First-principles data

Compound; Symmetry; Case; Functional; Remark; Result; expt.
Ge4 In3 Rh3; Im3̄m; -; DFT (r2SCAN); -; E_f -0.40 eV/atom; -
Ag1 Nb3; Cmmm; spin-orbit: if heavy; r2SCAN with the coupling to phonons; -; r2SCAN electronic specific heat coefficient γ, including any spin-orbit correction 8.97 mJ/(mol K²); -
N1 Sm1; P6₃mc; -; hybrid DFT (HSE06); 4f levels left out; "calculated Eg (direct) 2.08 eV; bandgap calculated with spin–orbit coupling (SOC) 1.80 eV"; "N1 Sm1 (Fm-3m): optical gap 1.3 eV (give or take 0.1, at an unstated temperature, by optical reflection and transmission, on a polycrystalline film); N1 Sm1 (rock salt, Fm-3m): smallest direct gap 1.0 eV (film, 300 K, optical reflection and transmission)"
Cs3 K1 N6 Re2; Aem2; -; DFT (r2SCAN); -; calculated Eg 1.68 eV; -
B2 Be6 S1; Immm; (001) slab; DFT (r2SCAN); -; surface energy σ 1.13 J m⁻²; -
N1 Pt2 Ti1 Zr3; Fd3̄m; (210) slab; DFT (r2SCAN); -; surface energy σ 2.33 J m⁻²; -
As6 O26 Sr10; P3̄; -; DFT (r2SCAN); -; atomic volume 15.2 A^3/atom; -
B3 N1 Zr3; R3̄m; -; DFT (r2SCAN); -; atomic volume 11.8 A^3/atom; -